First-principles data

Compound & Space group & Case & Theory & Remark & Volume [Å³ per atom] & measured \\
\hline
tetragonal Ta2CrIr & P4/mmm & - & HSEsol & - & 15 & - \\
CGeSi8 & R3m & - & r2SCAN & - & 18 & - \\
rhombohedral RbNbO3 & R3m & - & r2SCAN & - & 14 & RbNbO3 (P-1): volume = 17.27 Å³/atom (diffraction) \\
TaV2W3C3 & P3m1 & - & PBEsol & - & 12 & - \\
ZrAgGa & C2/m & - & SevenNet-0 (machine-learned potential) & - & 19 & - \\
monoclinic ScHfP2 & C2/m & - & PBEsol & - & 18 & - \\
monoclinic La2Al2SeS3 & Cm & - & PBEsol & - & 22 & - \\
Zr3As & Pm-3n & - & r2SCAN+SOC & - & 20 & - \\
orthorhombic LiMgTlO3 & Imm2 & - & PET-OMat-S (machine-learned potential) & - & 12 & - \\
hexagonal Pt3Al & P-6m2 & - & r2SCAN-L & - & 15 & - \\
Ba2SiS4 & P21/m & - & r2SCAN+SOC & - & 27 & - \\
tetragonal Zn2GeSiN4 & I-4 & ε_biax = -3% in the (001) plane & r2SCAN & - & 10 & - \\
cubic V6WSn & Pm-3 & - & HSE12 & - & 14 & - \\
orthorhombic SrCdF4 & Cmc21 & - & r2SCAN & - & 16 & - \\
tetragonal WNi6Zn & P4/mmm & ε_biax = -1% in the (001) plane & PET-OMat-S (machine-learned potential) & - & 12 & - \\
monoclinic InAlS2 & C2/c & - & r2SCAN & - & 25 & - \\
tetragonal ZnSnSb2 & I-42d & - & SevenNet-0+D3(BJ) (machine-learned potential) & - & 31 & - \\
trigonal FeCo2Ir6 & P-31m & - & PBEsol & not the ground state & 13 & - \\
tetragonal MnFe2Al3 & P4/mmm & - & MACE-MPA-0 (machine-learned potential) & - & 12 & - \\
hexagonal TaRhCo & P63/mmc & - & PET-OMat-S (machine-learned potential) & - & 14 & - \\
TaNiAl2 & P4/mmm & - & HISS & - & 14 & - \\
orthorhombic Ti3SeS & Cmcm & - & r2SCAN & - & 18 & - \\
tetragonal LiGaCl4 & I-4 & - & HSEsol & - & 27 & - \\
Ti3Pd5 & P4/mmm & - & r2SCAN & - & 15 & - \\
trigonal RbCu3TeSe & P3m1 & - & LDA & - & 27 & - \\
triclinic RbICl & P-1 & - & rev-vdW-DF2 & - & 40 & - \\
tetragonal Cu2AuZn3 & P4/mmm & - & HSE06 & - & 14 & - \\
tetragonal NiPtCu8 & P4/m & ε_biax = -0.8% in the (001) plane & PET-MAD-S 1.6 (machine-learned potential) & - & 12 & - \\
1T-MnSe2 & P-3m1 & ε_biax = +0.75% in the (0001) plane & rVV10 & - & 21 & unstrained MnSe2 (Pa-3): volume = 22.02 Å³/atom (diffraction) \\
monoclinic MgGeO3 & P21/m & ε_biax = +2.4% in the (001) plane & HSE06+D3 & - & 12 & unstrained MgGeO3 (C2/c): volume = 10.88 Å³/atom (293 K, diffraction) \\
BeCu2SnTe4 & I-4 & - & r2SCAN & - & 27 & - \\
rhombohedral Li2TaNbSe6 & R3 & - & MACE-MPA-0 (machine-learned potential) & - & 23 & - \\